{"formula": "ordered In0.75Al0.25P0.25As0.75", "sg": "P3m1", "xc": "PBEsol", "a-axis lattice constant [angstrom]": 4.187, "cell parameter along the c axis [angstrom]": 13.76}
{"formula": "matlockite-type SrFCl", "sg": "P4/nmm", "xc": "HSE06@PBE", "theoretical width of the largest electronic gap close to EF [eV]": 7.332, "theoretical gap between the highest occupied and lowest unoccupied levels [eV]": 7.332}
{"formula": "CrSeTe", "sg": "P3m1", "case": "sheet, 1 layer", "xc": "vdW-DF-cx", "remark": "doubtful: it includes the strain energy of another functional's geometry", "heat of formation [eV per atom]": -0.18}
{"formula": "AlNO4(100) slab", "sg": "I-4", "case": "4.6 Å thick film", "xc": "PBE0@PBE", "theoretical E_gap [eV]": 5.77}
{"formula": "scandium ruthenium carbide (Sc3RuC4)", "sg": "Immm", "xc": "MACE-MPA-0 (machine-learned potential)", "mean atomic volume [Å^3/atom]": 11.5, "expt.": "volume = 11.51 Å³/atom (293 K, diffraction)"}
{"formula": "Hg2ZnTeS2(100) slab", "sg": "Imm2", "case": "4.3 Å thick film", "xc": "PBE", "surface energy γ [J m⁻²]": 0.11}
{"formula": "ordered In1.5Al0.5O3", "sg": "R3", "case": "cadmium on the indium site (Cd_In) (site 3 of 3), 1 of 12 replaced", "xc": "PBE", "net μ_spin per cell [μB]": 1, "highest spin moment of any atom [μB]": 0.099}
{"formula": "intermetallic Ni2ZnCu(110) slab", "sg": "Fm-3m", "case": "4.0 Å thick film", "xc": "WC", "remark": "doubtful: it includes the strain energy of another functional's geometry", "surface energy γ [J m⁻²]": 1.87}
{"formula": "cesium manganese chloride (CsMnCl3)", "sg": "R3m", "case": "neutral vacancy on the cesium sublattice (V_Cs) (site 3 of 3), 30-atom supercell", "xc": "PBEsol+U", "net μ_spin per cell [μB]": 9, "highest spin moment of any atom [μB]": 4.403}
{"formula": "Fe3Sn", "case": "(0001) film, about 8 Å thick, with Re for the outermost Sn", "xc": "PBE", "remark": "doubtful", "electronic density of states near the Fermi level (within about 0.2 eV) [states/eV per atom]": 1.081, "spin polarisation of the electronic states near the Fermi level [%]": -47.47, "highest spin moment of any atom [μB]": 2.317}
{"formula": "PbCdTe2", "sg": "R-3m", "case": "(11-20) surface, 8.8 Å film", "xc": "PBE", "theoretical minimum direct band gap [eV]": 1.040}
{"formula": "Sc2InGaAl2N6", "sg": "Amm2", "xc": "LDA", "remark": "doubtful: it includes the strain energy of another functional's geometry", "heat of formation [eV per atom]": -1.47}
{"formula": "intermetallic LiZrTa", "sg": "P6_3/mmc", "xc": "optB88-vdW", "remark": "doubtful: it includes the strain energy of another functional's geometry", "heat of formation [eV per atom]": 0.33}
{"formula": "HfSn2GeO8", "sg": "P-1", "xc": "HSE06@PBE", "theoretical E_gap [eV]": 3.89}
{"formula": "lithium strontium antimonide (LiSrSb)", "sg": "Pnma", "case": "(010)-oriented surface, 9.5 Å thick film", "xc": "PBE0@PBE", "conduction band minimum below the vacuum level [eV]": 1.49}
{"formula": "Bi4Te2Se", "sg": "R-3m", "xc": "PBEsol", "Hill-averaged shear modulus GH [GPa]": 22.85, "E_Hill [GPa]": 57.88, "stiffness matrix element C11 [GPa]": 79.21, "stiffness matrix element C12 [GPa]": 23.65, "stiffness matrix element C13 [GPa]": 30.31, "stiffness matrix element C33 [GPa]": 50.90}